Simulation summary

Co [Fm$\bar{3}$m, #225] by r²SCAN => density of states within about 0.4 eV of the Fermi level 0.742 states/eV per atom, spin polarisation near the Fermi level -66.07 %, largest spin moment on one atom 1.874 μB [experiment: Co (cubic close-packed (fcc), nanocrystalline, Fm-3m): ordered moment = 1.8 μB (film, 21.6 nm, for Co, 300 K, SQUID magnetometry)]
In$_2$La$_3$Zn [P$\bar{3}$m1, #164] by N12 => density of states within about 0.4 eV of the Fermi level 0.968 states/eV per atom
Rh3Bi2S2 [I213], Br substituting for S, 1 in 8 by MS-PBEl => density of states within about 0.4 eV of the Fermi level 0.492 states/eV per atom
trigonal CoPtNiSi6 [P3m1, #156], neutral Ni vacancy, 36-atom supercell by LAK => density of states within about 0.4 eV of the Fermi level 0.207 states/eV per atom
IrMgO$_4$ [Pnc2, #30], P$_{O}$ defect (next to 2 Ir and 1 Mg), 1 out of 16 by r2SCAN+rVV10 => density of states within about 0.4 eV of the Fermi level 0.613 states/eV per atom
CCr$_2$La$_2$Si$_2$ [I4/mmm, #139] by DFT-LDA => density of states within about 0.4 eV of the Fermi level 0.889 states/eV per atom
Ga$_9$Mg$_2$Zn [P4/mmm, #123], neutral H$_{i}$ defect, simulation box of 24 atoms by HSE => density of states within about 0.4 eV of the Fermi level 0.282 states/eV per atom
NiAlCu3 [Cm] by r²SCAN => density of states within about 0.4 eV of the Fermi level 0.449 states/eV per atom
AsCu$_3$S$_4$ [Pmn2$_1$, #31], Te$_{Cu}$ defect (site 2 of 2), 1 out of 12 by GGA-PBEsol => density of states within about 0.4 eV of the Fermi level 0.316 states/eV per atom
AlAs$_3$In$_2$ [P$\bar{3}$m1, #164], neutral V$_{As}$ defect (next to 6 In), simulation box of 24 atoms by HSE (remark: doubtful) => density of states within about 0.4 eV of the Fermi level 0.269 states/eV per atom
In$_5$Pt [C2/m, #12] by r²SCAN => density of states within about 0.4 eV of the Fermi level 0.226 states/eV per atom
CaFe$_4$Si$_4$Zr [P4/mmm, #123], neutral V$_{Si}$ defect (4-fold site), simulation box of 40 atoms by HSE => density of states within about 0.4 eV of the Fermi level 0.308 states/eV per atom, spin polarisation near the Fermi level -20.55 %, largest spin moment on one atom 2.771 μB
Ba$_2$Mg$_3$Si$_4$ [P$\bar{1}$, #2] by r2SCAN+SOC => density of states within about 0.4 eV of the Fermi level 0.252 states/eV per atom
Fe7GaN2 [Fm-3m], neutral Fe vacancy (12-fold site), 40-atom cell by GGA-PBEsol => density of states within about 0.4 eV of the Fermi level 1.135 states/eV per atom, spin polarisation near the Fermi level -18.64 %, largest spin moment on one atom 2.945 μB
Ti4CoGe3 [I4/mcm] by GGA-PBEsol => density of states within about 0.4 eV of the Fermi level 1.017 states/eV per atom, shear modulus (Hill average) 59.93 GPa, Young's modulus (Hill average) 159.4 GPa, elastic constant C11 285.6 GPa, elastic constant C12 119.9 GPa, elastic constant C13 74.51 GPa
CdMgTe$_2$ [C2/m, #12], neutral Mg$_{Cd}$ defect, simulation box of 48 atoms by HSE (remark: doubtful: the average over energy may be far from the value at the Fermi level itself, and can even change the other way) => density of states within about 0.4 eV of the Fermi level 0.171 states/eV per atom